Simulation summary

## Be4Se3S [P-43m], -2% biaxial strain in the (111) plane
PBE results
E(ε) − E(0): 8.393 meV per atom
mean in-plane normal stress in the tension-positive convention: -4.139 GPa

## CaGa2Se4 [I-4]
PET-OMAD-S (machine-learned potential) results
lowest zone-center optical phonon frequency (negative if imaginary): 72.09 1/cm

## GaMoAs [I4mm], +1.6% biaxial strain in the (110) plane, other dimensions held
LDA results
near-Fermi-level density of states (DOS, window half-width ≈ 0.2 eV): 0.248 states/eV per atom
mean magnitude of the group velocity on the Fermi surface: 3.608 10⁵ m/s
E(ε) − E(0): 10.10 meV per atom
mean in-plane normal stress in the tension-positive convention: 6.507 GPa

## bismuth dioxide [P4₂/mnm]
MACE-MPA-0 (machine-learned potential) results
cell volume per atom: 16 Å3/atom
measured: BiO2 (P21/m): volume = 23.80 Å³/atom (298 K, diffraction)